Computed values

r2SCAN+U run on FeBaTeO6 in P312, no. 149 (remark: the magnetic order is undecided) finished: largest atomic magnetic moment = 3.41 Bohr magnetons, μ0M = 0.35 T, energy advantage of parallel spin alignment over the best alternative arrangement = 0.0 meV per magnetic atom
r2SCAN+U run on stoiberite (V2Cu5O10) finished: largest atomic magnetic moment = 0.65 Bohr magnetons, μ0M = 0.00 T, energy advantage of parallel spin alignment over the best alternative arrangement = -16 meV per magnetic atom
r2SCAN+U+rVV10 run on ErCrO3 in Pnma (remark: 4f moments left out) finished: largest atomic magnetic moment = 2.36 Bohr magnetons, μ0M = 0.00 T, energy advantage of parallel spin alignment over the best alternative arrangement = -24 meV per magnetic atom; vs expt.: ordered moment 5.2 μB (orthorhombic perovskite, for Er, neutron diffraction)
DFT-HSE06 run on perovskite TiGdO3 finished: largest atomic magnetic moment = 6.86 Bohr magnetons, μ0M = 1.19 T, energy advantage of parallel spin alignment over the best alternative arrangement = -15 meV per magnetic atom; vs expt.: saturation moment per atom 1.216 μB (single crystal, 5 K, vibrating-sample magnetometry at 9 T)
DFT-r2SCAN run on sodium cerium double molybdate in I-4, no. 82 (remark: the magnetic order is undecided) finished: largest atomic magnetic moment = 0.94 Bohr magnetons, μ0M = 0.07 T, energy advantage of parallel spin alignment over the best alternative arrangement = 0.0 meV per magnetic atom
DFT-PBEsol run on NiNaAsO4 in R-3, no. 148 finished: largest atomic magnetic moment = 1.52 Bohr magnetons, μ0M = 0.00 T, energy advantage of parallel spin alignment over the best alternative arrangement = -21 meV per magnetic atom
r2SCAN+rVV10 run on Cs3O4 in P-1, no. 2 (remark: the magnetic order is undecided) finished: largest atomic magnetic moment = 0.31 Bohr magnetons, μ0M = 0.07 T, absolute spin polarisation at the Fermi level = 100 %
DFT-r2SCAN run on zinc-blende cobalt monoxide finished: largest atomic magnetic moment = 2.28 Bohr magnetons, μ0M = 0.00 T, energy advantage of parallel spin alignment over the best alternative arrangement = -140.3 meV per magnetic atom; vs expt.: CoO (NaCl type): ordered moment 3.8 μB (for Co, low temperature, type 2 structure, moment 11.5 deg from [001], neutron diffraction)
r2SCAN+rVV10 run on Th2C in R-3m, no. 166 finished: largest atomic magnetic moment = 0.04 Bohr magnetons, μ0M = 0.02 T, absolute spin polarisation at the Fermi level = 9 %
r2SCAN+rVV10 run on CrOF in Pmmn, no. 59 finished: largest atomic magnetic moment = 2.43 Bohr magnetons, μ0M = 0.00 T, energy advantage of parallel spin alignment over the best alternative arrangement = -1 meV per magnetic atom
r2SCAN+rVV10 run on Ti2RhPb27O33 in P1, no. 1 (remark: the magnetic order is undecided) finished: largest atomic magnetic moment = 0.42 Bohr magnetons, μ0M = 0.01 T, energy advantage of parallel spin alignment over the best alternative arrangement = 0.0 meV per magnetic atom
DFT-r2SCAN run on Y3CuO6 in Ia-3 finished: largest atomic magnetic moment = 0.97 Bohr magnetons, μ0M = 0.00 T, energy advantage of parallel spin alignment over the best alternative arrangement = -1 meV per magnetic atom
DFT-r2SCAN run on K2NiF4-type SRO214 (remark: the magnetic order is undecided) finished: largest atomic magnetic moment = 1.09 Bohr magnetons, μ0M = 0.24 T, absolute spin polarisation at the Fermi level = 99 %, energy advantage of parallel spin alignment over the best alternative arrangement = 2 meV per magnetic atom
r2SCAN+rVV10 run on Nb2Cr2C3 in C2/m finished: largest atomic magnetic moment = 1.17 Bohr magnetons, μ0M = 0.00 T, absolute spin polarisation at the Fermi level = 0.00 %, energy advantage of parallel spin alignment over the best alternative arrangement = -45 meV per magnetic atom
DFT-r2SCAN run on Mg4La3Si4 in Immm, no. 71 finished: largest atomic magnetic moment = 0.13 Bohr magnetons, μ0M = 0.05 T, absolute spin polarisation at the Fermi level = 3 %, energy advantage of parallel spin alignment over the best alternative arrangement = 9 meV per magnetic atom
r2SCAN+U run on Mo16Y15LaO48 in Cm, no. 8 finished: largest atomic magnetic moment = 1.67 Bohr magnetons, μ0M = 0.00 T, energy advantage of parallel spin alignment over the best alternative arrangement = -60 meV per magnetic atom